Computed values

## HfTe (space group P6̄m2), P = 4 GPa
DFT (PBEsol) results
volume: 22 Å³ per atom

## InMn₂Ge (space group P4/mmm)
hybrid DFT (HSE06) results
remark: doubtful: it relaxed to a cell whose proportions differ from the given one's by over 8%
magnetic moment: 2.2 μB per atom

## PbB₂HfSe₆ (space group R3̄)
DFT (r2SCAN) results
lattice constant a: 6.489 Å
lattice constant c: 20.81 Å
density: 5.784 g/cm³
mean distance to the nearest neighbour: 2.134 Å
mean distance from B to its 3 nearest neighbours: 1.950 Å

## zinc-blende MgSe (space group F-43m), +1.2% biaxial strain in the (001) plane
MS2 results
calculated band gap: 3.3 eV
measured: unstrained MgSe (zinc blende, F-43m): band gap 4.05 eV (300 K)

## Y₄As₃S (space group Cmmm)
WC results
density of states within about 0.4 eV of the Fermi level: 0.227 states/eV per atom

## Ca₂BeSbBi (space group Cmc2₁)
DFT (PBEsol) results
lowest optical phonon at the zone centre (negative if imaginary): 52.25 cm⁻¹
mean lattice thermal conductivity at 300 K: 1.771 W/(m K)
mean lattice thermal conductivity at 300 K with a single isotope of each element: 1.782 W/(m K)

## GaPS₃Se (space group P1)
r²SCAN+D3(BJ) results
mean electronic relative permittivity: 5.465
long-wavelength refractive index (mean over directions): 2.338

## Si₆CGe₅ (space group C2)
GFN1-xTB (tight binding) results
volume: 20 Å³ per atom

## NiRhLu₂ (space group P4/mmm)
PET-OMat-S (machine-learned potential) results
formation energy: -0.7 eV per atom

## ZnLiAsO₄ (space group I4̄)
PET-OMAD-S+D3(BJ) (machine-learned potential) results
remark: without LO-TO splitting
highest zone-center phonon: 795 cm⁻¹

## BaFI (space group P6̄m2)
PET-OMAD-S (machine-learned potential) results
mean lattice thermal conductivity at 300 K: 1.679 W/(m K)
lattice thermal conductivity across the c axis at 300 K: 1.826 W/(m K)
lattice thermal conductivity along the c axis at 300 K: 1.385 W/(m K)
mean lattice thermal conductivity at 300 K with a single isotope of each element: 1.681 W/(m K)

## SiGe3N4O2 (space group P1)
DFT (r2SCAN) results
electron effective mass: 0.37 electron masses

## InBiO4 (space group Cmmm)
DFT (r2SCAN) results
volume: 13 Å³ per atom

## rock-salt TiC, ε = +2% along [111], all other strain components zero
hybrid DFT (HSE06) results
calculated band gap: 0.0 eV

## ordered HfGeSe₀.₅S₀.₅ (space group P4mm)
N12 results
volume: 17 Å³ per atom

## AuScSe₂ (space group R3m)
HLE17 results
hole mass (harmonic mean over directions): 0.425 m_e

## AuCa₂O₂Br (space group R3̄m)
DFT (PBEsol) results
remark: doubtful
hole mass (harmonic mean over directions): 6.791 m_e

## SnGaRh₆Ca₂Ge₂ (space group P6̄m2)
DFT (r2SCAN) results
density: 8.011 g/cm³
mean distance to the nearest neighbour: 2.601 Å
lattice constant a: 5.729 Å
lattice constant c: 7.521 Å
mean distance from Ga to its 6 nearest neighbours: 2.484 Å
mean distance from Sn to its 6 nearest neighbours: 2.577 Å

## NbYGe (space group P4/nmm)
DFT (PBEsol) results
volume: 21 Å³ per atom

## open-framework Si (Si24), -0.5% (010) biaxial strain
GFN1-xTB (tight binding) results
volume: 24 Å³ per atom
measured: unstrained Si (Fd-3m): volume 20.02 Å³/atom (300 K, diffraction)

## CdAs₂ (space group I4₁22), under uniaxial strain of -2.25% in the [110] direction
PET-OMat-S (machine-learned potential) results
energy relative to the unstrained cell: 1.900 meV/atom
uniaxial stress, positive in tension: -1.026 GPa

## Al₃Cu₂Rh (space group Cmmm)
PBEsol+DMFT results
calculated band gap: 0.0 eV

## NiZnK₄Se₄ (space group C2/m)
LAK results
remark: doubtful: it includes the strain energy of another functional's geometry
energy of mixing from K2NiSe2 and K2ZnSe2 in the Immm structure: 2.374 meV/atom

## ZrSiCSn (space group P3m1)
DFT (PBEsol) results
lowest optical phonon at the zone centre (negative if imaginary): 36.11 cm⁻¹